{"formula": "Zr2Ti2CN3", "sg": "No. 166", "case": "(0001) plane strained biaxially by +0.75%", "xc": "WC", "density of states within about 0.2 eV of the Fermi energy [states/eV per atom]": 0.347}
{"formula": "In2AlP2As", "sg": "No. 44", "case": "[010] axis strained uniaxially by -1%", "xc": "MACE-MPA-0 (machine-learned potential)", "V/N [Å^3/atom]": 25.3}
{"formula": "Cu2InGaO4", "sg": "P-3m1", "case": "+2% biaxial strain in the (10-10) plane, other dimensions held", "xc": "DFT (PBE)", "remark": "doubtful", "energy difference ΔE with respect to the unstrained lattice [meV per atom]": 10.47}
{"formula": "HgZnS2", "sg": "P63mc", "xc": "Stillinger-Weber (force field)", "remark": "without LO-TO splitting", "maximum zone-center phonon frequency (no LO-TO splitting) [1/cm]": 449}
{"formula": "MnFe2Co", "sg": "Cmmm", "case": "+1.5% biaxial strain in the (100) plane", "xc": "rVV10", "net magnetization [μB per atom]": 1.74}
{"formula": "ordered Mg0.5Zn0.5O", "sg": "No. 156", "case": "6 GPa", "xc": "DFT (PBEsol)", "frequency of the lowest Γ-point optical mode (negative values denote imaginary frequencies) [1/cm]": 130.1, "⟨ε∞⟩": 3.743}
{"formula": "Ba2CoMoO6", "sg": "Fm-3m", "case": "-2% biaxial strain in the (001) plane", "xc": "DFT (r2SCAN)", "remark": "doubtful: the cells may differ in a second way, such as a distortion that only some of them made, so their differences needn't come from the stated change", "V/N [Å^3/atom]": 13.1, "lab value": "unstrained Ba2CoMoO6 (Fm-3m): volume 13.22 Å³/atom (diffraction)"}
{"formula": "ordered Ge1.5Si0.5C", "sg": "No. 156", "xc": "rVV10", "lattice parameter along the a axis [angstrom]": 3.146, "c lattice constant [angstrom]": 11.26, "crystal density [g cm⁻³]": 4.644, "nearest-neighbor distance averaged over all atoms [angstrom]": 2.046, "shortest Ge–neighbor distance in the first coordination shell [angstrom]": 1.946, "longest Ge–X distance (X = first-shell neighbor) [angstrom]": 2.530}